DFT results

Within rev-vdW-DF2, orthorhombic SnCdO<sub>2</sub> in #39 is found to have a density of 6.729 g/cm³, a mean distance to the nearest neighbour of 2.187 Å, a lattice constant a of 10.38 Å, a lattice constant b of 4.759 Å, a lattice constant c of 5.256 Å and a mean distance from the Cd site to its 2 nearest neighbours of 2.238 Å.
Within GGA-PBEsol, tetragonal ReMoO<sub>6</sub> in #123 is found to have a density of 5.867 g/cm³, a mean distance to the nearest neighbour of 1.871 Å, a lattice constant a of 3.766 Å, a lattice constant c of 7.545 Å and a mean distance from the Re site to its 6 nearest neighbours of 1.873 Å.
tetragonal LuNi<sub>2</sub>Si<sub>2</sub> in #139 was studied in r²SCAN, where its density equals 8.102 g/cm³, its mean distance to the nearest neighbour equals 2.417 Å, its lattice constant a equals 3.893 Å, its lattice constant c equals 9.426 Å and its mean distance from the Ni site to its 4 nearest neighbours equals 2.272 Å.
Within GGA-PBEsol, AlScO3 in Pnma is found to have a density of 3.828 g/cm³, a mean distance to the nearest neighbour of 1.847 Å, a lattice constant a of 5.109 Å, a lattice constant b of 8.003 Å, a lattice constant c of 5.090 Å and a mean distance from the Al site to its 8 nearest neighbours of 2.350 Å. As measured, AlScO3 (Pnma) has a density of 4.28 g/cm³ (perovskite) and a = 5.232, b = 7.204, c = 4.937 Å (diffraction, on the paper's own axes).
orthorhombic Ga<sub>4</sub>SnSiO<sub>10</sub> in #38 was studied in GGA-PBEsol, where its density equals 5.531 g/cm³, its mean distance to the nearest neighbour equals 1.870 Å, its lattice constant a equals 9.842 Å, its lattice constant b equals 3.637 Å, its lattice constant c equals 9.825 Å and its mean distance from the Ga site to its first shell of neighbours equals 1.970 Å.
ScSbSTe2 in R3m was studied in PBE+D3(BJ), where its density equals 5.726 g/cm³, its mean distance to the nearest neighbour equals 2.803 Å, its lattice constant a equals 3.990 Å, its lattice constant c equals 28.65 Å and its mean distance from the Sc site to its 6 nearest neighbours equals 2.767 Å.
NbCoAl2 in P4/mmm (spins alternating (001) planes) was studied in GGA-PBEsol, where its density equals 6.041 g/cm³ and its mean distance to the nearest neighbour equals 2.714 Å.
hexagonal MoReSe<sub>4</sub> in #187 was studied in PBE+D3(BJ), where its density equals 8.527 g/cm³, its mean distance to the nearest neighbour equals 2.527 Å, its lattice constant a equals 3.262 Å, its lattice constant c equals 12.64 Å and its mean distance from the Se site to its 3 nearest neighbours equals 2.527 Å.
Within GGA-PBE, rhombohedral CaAg<sub>4</sub>As<sub>2</sub> in #166 is found to have a density of 7.271 g/cm³, a mean distance to the nearest neighbour of 2.764 Å, a lattice constant a of 4.587 Å, a lattice constant c of 23.37 Å and a mean distance from the As site to its 10 nearest neighbours of 2.967 Å.
Within GGA-PBEsol, trigonal GaAlAs<sub>2</sub> in #156 is found to have a density of 4.488 g/cm³, a mean distance to the nearest neighbour of 2.453 Å, a lattice constant a of 4.000 Å, a lattice constant c of 6.584 Å and a shortest distance from Ga to another atom of 2.455 Å.
Ti2HfVSi8 in C222 was studied in r²SCAN, where its density equals 5.395 g/cm³, its mean distance to the nearest neighbour equals 2.512 Å, its lattice constant a equals 8.259 Å, its lattice constant b equals 8.552 Å, its lattice constant c equals 4.792 Å and its mean distance from the Hf site to its 10 nearest neighbours equals 2.737 Å.
Within GGA-PBEsol, rhombohedral Cd<sub>2</sub>BVO<sub>6</sub> in #146 is found to have a density of 5.680 g/cm³, a mean distance to the nearest neighbour of 1.679 Å, a lattice constant a of 5.062 Å, a lattice constant c of 15.12 Å and a mean distance from the Cd site to its 6 nearest neighbours of 2.305 Å.